{"formula": "BaNiO2", "sg": "Cmcm, #63", "xc": "r²SCAN", "remark": "doubtful", "hole eff. mass (directional harmonic avg.) [m_0]": 1.273}
{"formula": "CsSrBi", "sg": "P4/nmm", "xc": "mBJ", "hole eff. mass (directional harmonic avg.) [m_0]": 1.292, "median ħω of optical transitions [eV]": 3.601}
{"formula": "Hf2Zr2S5Se3", "sg": "Pm, #6", "case": "+3% shear strain between [100] and [010]", "xc": "rev-vdW-DF2", "hole eff. mass (directional harmonic avg.) [m_0]": 0.260, "energy relative to the unstrained structure [meV per atom]": 3.363, "τ_shear [GPa]": 1.541}
{"formula": "Ba2MgBi2", "sg": "Cmc2_1, #36", "case": "-2.4% uniaxial strain along [010]", "xc": "r²SCAN", "hole eff. mass (directional harmonic avg.) [m_0]": 0.286, "energy relative to the unstrained structure [meV per atom]": 2.658, "tension-positive uniaxial stress [GPa]": -0.830}
{"formula": "InF3", "sg": "R-3c, #167", "xc": "PBEsol", "remark": "doubtful", "hole eff. mass (directional harmonic avg.) [m_0]": 2.648}
{"formula": "CsRb2Au3Sb2", "sg": "R-3m", "xc": "r²SCAN", "hole eff. mass (directional harmonic avg.) [m_0]": 0.469, "median ħω of optical transitions [eV]": 3.273}
{"formula": "C2H7N3O2", "sg": "P-1", "case": "at 2 GPa", "xc": "rVV10", "remark": "doubtful", "hole eff. mass (directional harmonic avg.) [m_0]": 3.043}
{"formula": "InAl5P6", "sg": "C222, #21", "case": "-2.25% biaxial strain in the (001) plane", "xc": "r2SCAN+D3(BJ)", "hole eff. mass (directional harmonic avg.) [m_0]": 0.376, "energy relative to the unstrained structure [meV per atom]": 9.174, "average in-plane normal stress (+ tensile, − compressive) [GPa]": -3.176}
{"formula": "C10H6Cl2N2S2", "sg": "P-1, #2", "case": "at 3 GPa", "xc": "optB88-vdW", "hole eff. mass (directional harmonic avg.) [m_0]": 3.738}
{"formula": "LaPtSbO6", "sg": "P-31c", "xc": "r²SCAN", "remark": "doubtful", "hole eff. mass (directional harmonic avg.) [m_0]": 2.847}
{"formula": "C6Br4F8N2O6", "sg": "P-1, #2", "xc": "rVV10", "remark": "doubtful", "hole eff. mass (directional harmonic avg.) [m_0]": 3.421}
{"formula": "MgZn3Se4", "sg": "P-43m, #215", "case": "on the lattice of MgZn3Po4", "xc": "r²SCAN", "hole eff. mass (directional harmonic avg.) [m_0]": 0.264, "C11 [GPa]": 29.13, "C12 [GPa]": -3.07, "C44 [GPa]": -19.23}
{"formula": "ZrS3", "sg": "P2_1/m, #11", "case": "-2.25% uniaxial strain along [001]", "xc": "GFN1-xTB (tight binding)", "remark": "doubtful: it relaxed to a cell whose proportions differ from the given one's by over 8%", "hole eff. mass (directional harmonic avg.) [m_0]": 1.415, "energy relative to the unstrained structure [meV per atom]": 1.679, "tension-positive uniaxial stress [GPa]": -1.272, "expt.": "unstrained ZrS3 (P21/m): hole mass = 0.49 m_e (along a, nano-ARPES)"}
{"formula": "AgNaIn2S4", "sg": "I-42m, #121", "xc": "PBEsol", "remark": "doubtful", "hole eff. mass (directional harmonic avg.) [m_0]": 0.492}
{"formula": "Ba4SnGe3O12", "sg": "P1", "case": "-2% biaxial strain in the (001) plane", "xc": "PBEsol", "remark": "doubtful", "hole eff. mass (directional harmonic avg.) [m_0]": 2.850}
{"formula": "LiGaO2", "sg": "R-3m, #166", "xc": "HSE06", "remark": "doubtful", "hole eff. mass (directional harmonic avg.) [m_0]": 1.319}
{"formula": "Sc4In3N7", "sg": "I4/mmm, #139", "case": "at 3 GPa", "xc": "PBEsol", "hole eff. mass (directional harmonic avg.) [m_0]": 0.481, "median ħω of optical transitions [eV]": 4.864}
{"formula": "InAlPAs", "sg": "P3m1, #156", "case": "-3% uniaxial strain along [1-100]", "xc": "r²SCAN", "hole eff. mass (directional harmonic avg.) [m_0]": 0.235, "energy relative to the unstrained structure [meV per atom]": 7.010, "tension-positive uniaxial stress [GPa]": -3.045}
{"formula": "CsRbBr2I4", "sg": "R-3m", "xc": "r²SCAN", "hole eff. mass (directional harmonic avg.) [m_0]": 1.704, "Hill shear modulus [GPa]": 3.55, "Young's modulus (Voigt–Reuss–Hill average) [GPa]": 9.41, "C11 [GPa]": 15.57, "C12 [GPa]": 7.75}
{"formula": "WMoSSe3", "sg": "P2_1/m, #11", "xc": "vdW-DF2", "hole eff. mass (directional harmonic avg.) [m_0]": 1.029}
{"formula": "CuNCO", "sg": "P2_1/m, #11", "case": "+1.5% biaxial strain in the (001) plane", "xc": "HSE06+D3", "remark": "doubtful", "hole eff. mass (directional harmonic avg.) [m_0]": 1.730}
{"formula": "NiHgF6", "sg": "R-3, #148", "xc": "PBEsol", "remark": "doubtful", "hole eff. mass (directional harmonic avg.) [m_0]": 3.672}
{"formula": "cooperite (PtS)", "xc": "LDA", "hole eff. mass (directional harmonic avg.) [m_0]": 0.314}
{"formula": "Hf3ZrO8", "sg": "P-4m2, #115", "case": "-2% biaxial strain in the (001) plane", "xc": "r²SCAN", "remark": "doubtful", "hole eff. mass (directional harmonic avg.) [m_0]": 1.214, "energy relative to the unstrained structure [meV per atom]": 18.12}